First-principles data

Compound & Symmetry & System & Method & Remark & Cell volume per atom [A^3/atom] & measured \\
\hline
hcp Co & P63/mmc & +1% biaxial strain in the (0001) plane & MEAM (force field) & - & 11.2 & unstrained Co (P63/mmc): volume 11.08 Å³/atom (diffraction) \\
hexagonal Cu2MgO4V & P-6m2 & - & PBE & - & 11.7 & - \\
trigonal cadmium metaarsenate & P-31m & - & PBE & - & 11.7 & volume 10.91 Å³/atom (293 K, diffraction) \\
trigonal S2Se2TiW & P3m1 & - & GFN1-xTB (tight binding) & doubtful: it relaxed to a cell whose proportions differ from the given one's by over 8% & 17.7 & - \\
L11 AgPt & R-3m & - & EAM (force field) & - & 15.3 & - \\
cubic FeRu2Sn & Fm-3m & - & r²SCAN & - & 14.8 & volume 14.91 Å³/atom (diffraction) \\
tetragonal Al2IrRh & P4/mmm & - & PBE & - & 13.6 & - \\
monoclinic ordered Ag2Se0.5Te0.5 & Pc & - & PBEsol & - & 20.7 & - \\
CdIn4As4S & R3m & +1% biaxial strain in the (10-10) plane & r²SCAN & - & 28.3 & - \\
tetragonal potassium niobate & - & uniaxial strain ε = +1.6% along [100] & PBEsol & - & 12.9 & unstrained KNbO3 (P4mm): volume 12.98 Å³/atom (diffraction) \\
trigonal PbSeTeZn & P3m1 & - & r2SCAN+rVV10 & - & 33.2 & - \\
tetragonal HgPPt5 & P4/mmm & - & SevenNet-l3i5 (machine-learned potential) & - & 16.4 & - \\